Calculations on a Re_{Ni} center in NiO (R-3m, No. 166) (1 out of 14) with HSE06 (remark: doubtful: the moment doesn't fit the electron count, so bands are partly filled on this k-mesh) yield a theoretical widest gap near the Fermi level of 1.783 eV, a theoretical gap between filled and empty levels of 0.000 eV, a net spin moment of the cell of 0.750 μB and a largest spin moment on one atom of 1.663 μB. In the lab, undoped NiO (R-3m) shows a band gap of 4.0 eV (powder, O K-edge x-ray emission and absorption).
Calculations on the (11-20) surface of SrCuGe (P63/mmc) (4.1 Å film) with r2SCAN yield a surface energy of 0.97 J/m2.
With PBEsol, we obtain for TaV2Ge6 (C222, No. 21) a formation energy of -0.28 eV/atom.
With HSEsol, we obtain for CaIr2Zn4(101) surface (I4/mmm, No. 139) (8.2 Å thick) a theoretical band gap of 0.00 eV.
With r2SCAN, we obtain for a C_{O} center (site 2 of 4) in CaGa4O7 (C2/c, No. 15) (doped with 7.14% carbon) (remark: doubtful: two programs disagree under PBEsol) a largest spin moment on one atom of 1.107 μB.
Calculations on a neutral Cl_{i} center in KNa2SbCl6 (R3, No. 146) (30 atoms/cell) with MS0 (remark: doubtful: the moment doesn't fit the electron count, so bands are partly filled on this k-mesh) yield a net spin moment of the cell of 0.503 μB and a largest spin moment on one atom of 0.101 μB.
With HISS, we obtain for the (100) surface of AuCu2In4 (C2/m) (7.1 Å film) a density of states within about 0.2 eV of the Fermi level of 0.270 states/eV per atom.
Calculations on a neutral V-on-Si antisite in VSi2 (I4/mmm) (27-atom cell, V-rich) with LDA (remark: doubtful: it includes the strain energy of another functional's geometry) yield a formation energy of 0.40 eV.
Calculations on the (101) surface of AgTaO3 (P4/mbm) (4.8 Å film) with PBEsol (remark: doubtful: the cells may differ in a second way, such as a distortion that only some of them made, so their differences needn't come from the stated change) yield an ionization potential of 6.29 eV.
Calculations on Ti2InN MAX phase with HSE06 (remark: doubtful: it includes the strain energy of another functional's geometry) yield a formation energy of -1.16 eV/atom.
With HSE06, we obtain for SrGe2(11-20) surface (R-3m, No. 166) (8.2 Å thick) (remark: doubtful: it includes the strain energy of another functional's geometry) a surface energy of 0.71 J/m2.
With r2SCAN, we obtain for FrInO2(110) surface (I-42d, No. 122) (20.2 Å thick) an electron affinity of 2.85 eV.